[rev-vdW-DF2] Ge4SSe3 (Pm), Al substituting for Ge (site 1 of 4), 12.5% Al: lattice parameter a = 4.340 Å, b-axis length = 3.835 Å, c-axis lattice parameter = 10.84 Å, average distance from the dopant site to its 3 nearest neighbors = 2.511 Å, relative change in volume per atom = -1.783 %
[DFT-PBEsol] D019 MgCd3 (#194) (remark: doubtful): DOS near E_F (about ±0.4 eV) = 0.272 states/eV per atom
[PET-OMAD-S (machine-learned potential)] Sc2InN3 (#71), (0 0 1)-oriented surface, film 14.4 angstroms in thickness: γ_surf = 2.72 J/m2
[DFT-r2SCAN] Sc3In2AlN6 (#99), V_In^0 defect (site 2 of 2), supercell of 48 atoms: total magnetic moment per cell = 3 μB, maximum local spin moment = 0.284 μB
[PBEsol0] orthorhombic lanthanum scandium oxide: calculated largest spacing between adjacent energy levels near the Fermi level = 6.593 eV, calculated E_gap (HOMO-LUMO) = 6.593 eV; vs experiment: band gap 6.0 eV (onset of optical conductivity)
[PET-MAD-S 1.6 (machine-learned potential)] KRbMg4As2S2 (C222): enthalpy of formation = -1.00 eV/atom
[PBE0@PBE] GaAlN2 (#26), (0 1 0)-oriented surface, film 5.4 angstroms in thickness: calculated band gap = 4.26 eV
[DFT-PBEsol] Si2CGe (R3m): mean atomic volume = 15.7 Å3/atom
[DFT-PBE] Sr2HfZrO6 (#87): lattice parameter a = 5.797 Å, c-axis lattice parameter = 8.364 Å
[PET-OMat-S+D3(BJ) (machine-learned potential)] TaNbSb2 (#44): enthalpy of formation = -0.08 eV/atom
[DFT-HSE06] Pb2HfTiO6 (#99): calculated largest spacing between adjacent energy levels near the Fermi level = 3.509 eV, calculated E_gap (HOMO-LUMO) = 3.509 eV
[RPBE+D3] metallic silver, (1 1 0)-oriented surface, film 11.7 angstroms in thickness: calculated band gap = 0.00 eV; vs experiment: bulk Ag (Fm-3m): band gap 0 eV (a metal, no gap)
[DFT-PBE] BaSrRuSnO6 (#82): mean atomic volume = 13.7 Å3/atom
[DFT-PBEsol] In3Ga2P4As (#8), As_P^0 defect (site 4 of 4), supercell of 30 atoms: average displacement of first-nearest-neighbor atoms away from the defect site = 0.065 Å, maximum host-atom displacement = 0.066 Å
[PET-OMat-S (machine-learned potential)] tetragonal rutile vanadium(IV) oxide, (1 0 0)-oriented surface, film 4.5 angstroms in thickness: γ_surf = 1.00 J/m2
[SCAN] Ta3MoS6 (#146): DOS near E_F (about ±0.4 eV) = 0.506 states/eV per atom
[PBE+D3(BJ)] VSnS4 (#10): avg. interlayer spacing = 5.420 Å
[PBE+D3(BJ)] TaVO5 (#11), two-dimensional crystal, 2 monolayers: cleaving energy = 0.42 J/m2
[MACE-MPA-0 (machine-learned potential)] BeZnO2 (#156), (11-20)-oriented surface, film 7.4 angstroms in thickness: γ_surf = 0.60 J/m2
[PET-OMAD-S (machine-learned potential)] Mg2SnZn3S3Se3 (#157): mean atomic volume = 23.6 Å3/atom
[DFT-PBE] TaNbC2 (#123), Ta_Nb^0 defect, supercell of 32 atoms: DOS near E_F (about ±0.4 eV) = 0.330 states/eV per atom
[WC] Cd2SeS (#123) (remark: doubtful): DOS near E_F (about ±0.4 eV) = 0.135 states/eV per atom
[DFT-PBEsol] SnGeSiN4 (#6), Sn_Ge^0 defect (site 1 of 2), supercell of 28 atoms: average displacement of first-nearest-neighbor atoms away from the defect site = 0.139 Å, maximum host-atom displacement = 0.242 Å
[DFT-PBEsol] FePtPdNi (#47), Ga_Fe defect, doped with 25% gallium: lattice parameter a = 3.595 Å, b-axis length = 3.812 Å, c-axis lattice parameter = 3.829 Å, average distance from the dopant site to its 12 nearest neighbors = 2.669 Å, relative change in volume per atom = 0.534 %
[MACE-MPA-0 (machine-learned potential)] In3SbAs2 (Cmc21): polycrystalline shear modulus in the Voigt-Reuss-Hill approximation = 19.24 GPa, isotropic Young's modulus in the Voigt–Reuss–Hill (VRH) scheme = 50.66 GPa, ω_max(Γ) of the simulation cell = 207.8 cm^-1, formation energy referenced to the P63mc phases of InSb and InAs = 8.117 meV atom⁻¹
[DFT-PBEsol] CdZnPF (P-6m2), (11-20) surface, 6.1 Å film: γ_surf = 0.51 J/m2
[DFT-PBEsol] Sb2Te3 (Immm), (010) surface, 9.4 Å film: average nearest-neighbor distance = 2.995 Å, film thickness t from the outermost nuclear positions = 6.073 Å, smallest interatomic separation = 2.942 Å
[PBE+D3(BJ)] TaReS4 (Pm): lattice parameter a = 5.507 Å, b-axis length = 3.183 Å, c-axis lattice parameter = 6.305 Å, volumetric mass density = 7.800 g/cm^3, average nearest-neighbor distance = 2.401 Å, mean Re–neighbor distance (6 nearest neighbors) = 2.396 Å
[WC] Na5Cd2As3 (I4/mmm): DOS near E_F (about ±0.4 eV) = 0.127 states/eV per atom
[DFT-PBEsol] NaTlO2 (#166): lattice parameter a = 3.368 Å, c-axis lattice parameter = 16.50 Å; vs experiment: a = 3.35, c = 16.5 Å (α-NaFeO2 type)
[DFT-PBEsol] CdCoO2 (#166), (10-10)-oriented surface, film 4.4 angstroms in thickness: work function Φ = 4.63 eV
[WC] VW2Si6 (Fmmm), (001) surface, 20.4 Å film: calculated band gap = 0.00 eV